{"compound": "CaNiCu4", "space_group": "P-6m2, no. 187", "method": "r2SCAN", "calculated bandgap [eV]": 0.00}
{"compound": "GePS", "space_group": "C2, no. 5", "method": "r2SCAN+rVV10", "calculated bandgap [eV]": 2.13}
{"compound": "IrBrCl2", "space_group": "C2/m, no. 12", "method": "HSE06", "calculated bandgap [eV]": 2.96}
{"compound": "RbBiSe2", "space_group": "R-3m", "method": "r2SCAN+rVV10", "calculated bandgap [eV]": 1.42}
{"compound": "Al2Te3", "space_group": "Cc, no. 9", "method": "r2SCAN", "calculated bandgap [eV]": 1.85, "experimental value": "Al2Te3 (phase not stated): band gap = 2.5 eV"}
{"compound": "HgWO4", "space_group": "P2/c, no. 13", "method": "an optimally tuned hybrid with spin-orbit coupling", "calculated bandgap [eV]": 3.55}
{"compound": "LiOCN", "space_group": "R3m, no. 160", "method": "HSE06", "calculated bandgap [eV]": 6.35}
{"compound": "La2MgSi2", "space_group": "P4/mbm, no. 127", "method": "PBEsol", "calculated bandgap [eV]": 0.00}
{"compound": "ZrSnF6", "space_group": "Fm-3m, no. 225", "method": "HSE06", "calculated bandgap [eV]": 5.57}
{"compound": "LiAgGa2S4", "space_group": "I-4", "method": "HSE06", "calculated bandgap [eV]": 3.21}
{"compound": "LiBO2", "space_group": "Pca21", "method": "HSE06", "calculated bandgap [eV]": 9.95, "experimental value": "LiBO2 (P21/c): optical gap = 7.56 eV (vacuum-UV transmission cutoff)"}
{"compound": "KBaInAs2", "space_group": "Ima2", "method": "an optimally tuned hybrid with spin-orbit coupling", "calculated bandgap [eV]": 1.92}
{"compound": "Li2SiO3", "space_group": "Cmc21", "method": "HSE06", "calculated bandgap [eV]": 7.17}
{"compound": "Li2HgO2", "space_group": "I4/mmm, no. 139", "method": "r2SCAN+rVV10", "calculated bandgap [eV]": 1.27}
{"compound": "CaSnN2", "space_group": "R-3m", "method": "DD-RSH-CAM with spin-orbit coupling", "calculated bandgap [eV]": 2.96, "experimental value": "band gap = 2.3 eV (UV-vis diffuse reflectance)"}
{"compound": "CsYO2", "space_group": "P63/mmc, no. 194", "method": "HSE06", "calculated bandgap [eV]": 4.22}
{"compound": "HgInAlS4", "space_group": "I-4, no. 82", "method": "r2SCAN", "calculated bandgap [eV]": 1.95}
{"compound": "K2MgCl4", "space_group": "I4/mmm, no. 139", "method": "HSE06", "calculated bandgap [eV]": 6.38}
{"compound": "Ag2BaSiSe4", "space_group": "I222, no. 23", "method": "HSE06", "calculated bandgap [eV]": 1.31, "experimental value": "Ag2BaSiSe4 (tetragonal, I-42m): band gap = 1.83 eV"}
{"compound": "Cs2TeSeS", "space_group": "Cc", "system": "start: r²SCAN", "method": "GW (G0W0 from r2SCAN)", "calculated bandgap [eV]": 2.40}
{"compound": "YbHgSn", "space_group": "P-62m", "method": "r2SCAN", "calculated bandgap [eV]": 0.00}
{"compound": "LiLaSnSe4", "space_group": "Ama2, no. 40", "method": "HSE06", "calculated bandgap [eV]": 2.51}
{"compound": "CaI3(SCN)", "space_group": "Pmn21, no. 31", "method": "r2SCAN+rVV10", "calculated bandgap [eV]": 1.13}
{"compound": "AgPS3", "space_group": "C2/m, no. 12", "method": "HSE06+D3", "calculated bandgap [eV]": 2.43}